Computed values

TiRh3 [Pm-3m]; vdW-DF3-opt2; computed band gap 0.0 eV [observed: band gap 0 eV (a metal, no gap)]
YCo2P2 [I4/mmm], -0.8% biaxial strain in the (100) plane; revTPSS; net magnetic moment 0.3 μB per atom
rhombohedral F2 O1 Sc2 Se1 [#166]; r²SCAN+rVV10; hole mass (harmonic mean over directions) 0.668 m_e
Cd4S3Se [I4/mmm]; optB88-vdW; volume 22 Å³ per atom
Sr2SnO2SeS [Cm]; r²SCAN+D3(BJ)-ATM (remark: doubtful: it includes the strain energy of another functional's geometry); energy of mixing from Sr2SnO2S2 and Sr2SnO2Se2 in the C2/m structure 4.094 meV/atom
Ca4ZnO5 [I4], +1.8% shear strain between [001] and [110]; vdW-DF-cx; energy relative to the unstrained cell 0.962 meV/atom; shear stress 1.323 GPa
orthorhombic ordered Hg0.5Zn0.5Se [#33]; vdW-DF3-opt1; formation energy -0.4 eV per atom
orthorhombic Ba1 I2 O4 [#68]; vdW-DF-C09 (remark: doubtful: it relaxed to a cell whose proportions differ from the given one's by over 8%); formation energy -1.2 eV per atom
tetragonal Ag2 Au4 La5 Y1 [#107]; DFT (PBEsol); volume 25 Å³ per atom
tetragonal Fe2 Na2 O1 S2 [#139]; CHGNet 0.3.0 (machine-learned potential); shear modulus (Hill average) 9.89 GPa; Young's modulus (Hill average) 27.86 GPa; elastic constant C11 78.57 GPa; elastic constant C12 72.45 GPa; elastic constant C13 31.08 GPa; elastic constant C33 56.21 GPa
monoclinic Ag4 Ba1 Sb4 Sr3 [#12]; DFT (r2SCAN); density 6.201 g/cm³; mean distance to the nearest neighbour 3.016 Å; lattice constant a 19.54 Å; lattice constant b 4.803 Å; lattice constant c 8.318 Å; β of the conventional cell 115.2 °
As2Sb2S3Se3 [R3m]; r²SCAN+D3(BJ); hole mass (harmonic mean over directions) 0.572 m_e
orthorhombic Al1 Ru1 Ta1 [#74]; HSEsol; volume 15 Å³ per atom
tetragonal Ba3 Mg1 N2 O1 [#123]; DFT (r2SCAN); mean electron effective mass 0.23 electron masses
orthorhombic Ge3 Ni1 Pd2 Ti3 [#38]; HSEsol; volume 14 Å³ per atom
tetragonal Al1 Cu2 Ti1 [#129]; DFT (PBEsol); lowest optical phonon at the zone centre (negative if imaginary) 92.65 cm⁻¹; resistivity from phonons at 300 K (in the basal plane) 17.51 μΩ cm; resistivity from phonons at 300 K (along c) 23.05 μΩ cm; electron-phonon coupling constant λ 0.331; electrons' mean free path at 300 K 6.513 nm
Hg2Cd3S4Se [R3m], +1% biaxial strain in the (0001) plane; DFT (PBEsol); volume 26 Å³ per atom
cubic Ag1 Ir1 Sc2 [#225], same cell size and shape as Sc2IrCu; v2-sregTM; density of states within about 0.2 eV of the Fermi level 0.556 states/eV per atom; mean Fermi velocity 4.800 10⁵ m/s
trigonal Ca1 Ga2 Pd2 Sr1 [#164]; DFT (PBEsol); bulk modulus 61 GPa
tetragonal O4 Sc1 V1 [#88], same cell size and shape as LuVO4; hybrid DFT (HSE06); computed band gap 4.1 eV [observed: unstrained O4 Sc1 V1 (I41/amd): optical gap 3.49 eV (77 K, lowest band of the luminescence excitation spectrum)]
rhombohedral Sr4 Te3 [#166], under uniaxial strain of +2% in the [11-20] direction; r²SCAN+rVV10+SOC; computed band gap 0.0 eV
PbCdSnS3 [P3m1], +1.5% biaxial strain in the (0001) plane; DFT (r2SCAN); volume 24 Å³ per atom
tetragonal Cd1 Pb4 S5 [#87]; hybrid DFT (HSE06); density 7.187 g/cm³; mean distance to the nearest neighbour 2.791 Å; lattice constant a 9.269 Å; lattice constant c 5.925 Å; mean distance from the S site to its 6 nearest neighbours 2.945 Å
trigonal Be1 Cd2 Te3 [#156]; rev-vdW-DF2; volume 31 Å³ per atom
ZnSc2GeN4 [I-4]; mBJ (remark: doubtful); hole mass (harmonic mean over directions) 3.856 m_e
tetragonal Ge1 La1 P1 Ru2 [#107], same cell size and shape as SrRu2GeP; HISS+SOC; density of states within about 0.2 eV of the Fermi level 0.328 states/eV per atom
Au2Ga2S3Se [C2], on the lattice of Ag2Ga2S3Se; DFT (PBEsol); computed band gap 0.8 eV
rhombohedral As2 Ga3 In2 P3 [#160], biaxial ε∥ = +1%, (11-20) plane; MACE-MPA-0+D3(BJ) (machine-learned potential); volume 24 Å³ per atom
GaAl2BN4 [I-4]; SOGGA (remark: without LO-TO splitting); highest zone-center phonon frequency 792 cm⁻¹
orthorhombic Ag1 Re3 [#65]; DFT-LDA (remark: without LO-TO splitting); highest zone-center phonon frequency 189 cm⁻¹
trigonal F6 Ga1 In1 Mn1 [#149], biaxial ε∥ = +1.5%, (0001) plane; mTASK; largest spin moment on one atom 4.748 μB
Bi2O2Se [I4/mmm]; PET-OMAD-S (machine-learned potential); lowest optical phonon at the zone centre (negative if imaginary) 38.77 cm⁻¹